{"formula": "B2 Ba2 Mg1 O6", "sg": "R3̄m", "xc": "DFT (LDA)", "formation energy per atom [eV/atom]": -3.09}
{"formula": "Br1 Cu1 I5 Na2 Y1", "sg": "P1", "xc": "DFT-HSE06", "formation energy per atom [eV/atom]": -1.41}
{"formula": "As2 B2 Ga1 Sb1", "sg": "I4̄m2", "xc": "DFT (LDA)", "shear modulus (VRH average) [GPa]": 75.40, "VRH Young's modulus [GPa]": 182.6, "C11 [GPa]": 215.7, "C12 [GPa]": 28.34, "C13 [GPa]": 66.33, "C33 [GPa]": 195.2}
{"formula": "Ir3NiSi2", "sg": "P-4m2", "xc": "DFT-HSE06", "C33 [GPa]": 471.2, "C44 [GPa]": 56.31, "Hill-averaged Poisson ratio": 0.361, "longitudinal wave speed c_L in a polycrystal [km s⁻¹]": 5.116, "speed of sound (shear waves, polycrystal) [km s⁻¹]": 2.387, "Debye temperature from elastic constants [K]": 331.6}
{"formula": "Hf1 Se2 Te2 Ti1", "sg": "P3m1", "case": "+2% biaxial strain in the (0001) plane", "xc": "r2SCAN+rVV10", "D(E) averaged from about 0.2 eV below to about 0.2 eV above E_F [states/eV per atom]": 0.240, "energy relative to the unstrained structure [meV atom⁻¹]": 7.097, "avg. in-plane stress (+ = tension) [GPa]": 2.092}
{"formula": "Fe8B3C", "sg": "P422", "xc": "DFT-r2SCAN", "total magnetic moment per atom [μB per atom]": 1.53}
{"formula": "Ga5PAs2Sb2", "sg": "R3m", "xc": "PET-MAD-S 1.6 (machine-learned potential)", "lowest zone-center optical phonon frequency (negative if imaginary) [cm-1]": 38.54, "average lattice thermal conductivity at 300 K [W/(m K)]": 19.15, "κ_L perpendicular to c at 300 K [W/(m K)]": 21.85, "Tr(κ_L)/3 at 300 K with zero isotopic mass variance [W/(m K)]": 19.54}
{"formula": "ordered Mg₀.₅Zn₀.₅O", "sg": "R3m", "case": "+3.6% biaxial strain in the (10-10) plane", "xc": "DFT-r2SCAN", "calculated minimum vertical band gap [eV]": 1.977, "experiment": "Mg0.5Zn0.5O (alloy, P63mc): band gap 4.5 eV (film)"}